Calculations on the (001) surface of ZrGeO4 [I41/a] (7.9 Å film) with PBEsol yield an ionization potential of 7.56 eV.

Calculations on Al₃PN₂(110) [Cmc2₁, no. 36] (5.0 Å film) with PBE+D3(BJ) yield an ionization potential of 5.98 eV.

With HSE06, we obtain for ordered AlP₀.₄As₀.₆(11-20) [R3m, no. 160] (5.9 Å film) an ionization potential of 5.88 eV.

With HSE06, we obtain for a sheet of GeSSe [P3m1] (3 layers) (remark: doubtful) an ionization potential of 6.50 eV.

Calculations on orthorhombic CaTiO₃(001) (10.7 Å film) with HSE06 yield an ionization potential of 7.17 eV.

With PBEsol, we obtain for AlB₂P₃(11-20) [P3m1, no. 156] (6.8 Å film) an ionization potential of 5.40 eV.

With PBE, we obtain for ordered Sn₀.₅Si₀.₅O₂(100) [Pmn2₁, no. 31] (7.5 Å film) (remark: doubtful: the cell's symmetry or starting geometry may have kept it from a lower structure) an ionization potential of 6.48 eV.

With HSE06, we obtain for ordered Ge₀.₇₅Si₀.₂₅(11-20) [P3m1, no. 156] (6.0 Å film, hydrogen-capped) an ionization potential of 5.47 eV.

With r²SCAN, we obtain for In₂GaP₃(11-20) [P3m1, no. 156] (8.1 Å film) an ionization potential of 5.51 eV.

With HSE06, we obtain for the (0001) surface of alpha-quartz SiO2 [P3221] (9.1 Å film) an ionization potential of 9.60 eV. When SiO2 (amorphous) is measured, the ionisation energy is 9.4 eV.

With LDA, we obtain for the (11-20) surface of CaSiGe [R3m] (9.7 Å film) an ionization potential of 3.43 eV.

With HSE06@PBE, we obtain for α-GaN(10-10) (8.4 Å film) an ionization potential of 6.50 eV. In experiments on GaN (P63mc), the ionisation energy is 7.5 eV (p-type; sum of electron affinity and band gap).

Calculations on CdHgZnTe₃(010) [Cm, no. 8] (4.6 Å film) with PBEsol yield an ionization potential of 5.34 eV.

Calculations on HgZnSSe(11-20) [R3m, no. 160] (8.1 Å film) with HSE06@PBE yield an ionization potential of 6.33 eV.

Calculations on Ge₂SiC(11-20) [P3m1, no. 156] (8.8 Å film) with PBEsol yield an ionization potential of 4.52 eV.

Calculations on the (010) surface of In2GaAsP2 [Cc] (6.2 Å film) with LDA yield an ionization potential of 5.34 eV.

Calculations on a freestanding sheet of alpha-SnO [P4/nmm, no. 129] (3 layers) with LDA yield an ionization potential of 4.47 eV. Measurements on SnO (P4/nmm) find an ionisation energy of 4.65 eV (film, p-type, measured in air, photoelectron spectroscopy in air).

Calculations on a thin (010)-oriented layer of LiBC₅ (about 12 Å thick ({10-10} on the underlying hexagonal axes)) with PBE yield an ionization potential of 5.22 eV.

Calculations on β-Si₃N₄(0001) (5.8 Å film) with PBE yield an ionization potential of 6.07 eV.

With HSE06@PBE, we obtain for the (110) surface of 3C-SiC [F-43m] (6.2 Å film, hydrogen-capped) an ionization potential of 5.79 eV.

Calculations on a freestanding sheet of orthorhombic GeS [Pnma, no. 62] (1 layer) with LDA yield an ionization potential of 5.18 eV. Experiment gives GeS (orthorhombic (GeS-type, Pnma)) an ionisation energy of 5.7 eV (photoemission).

With RPBE, we obtain for the (110) surface of TiO₂(B) [C2/m, no. 12] (3.6 Å film) an ionization potential of 7.23 eV. In experiments on TiO2 (P42/mnm), the ionisation energy is 8 eV ((110) face).

With PBEsol, we obtain for Ga₂NAs(11-20) [P3m1, no. 156] (3.6 Å film) an ionization potential of 5.32 eV.

Calculations on Mg₂CdZn₃O₆(10-10) [P31m, no. 157] (5.0 Å film) with PBEsol yield an ionization potential of 5.81 eV.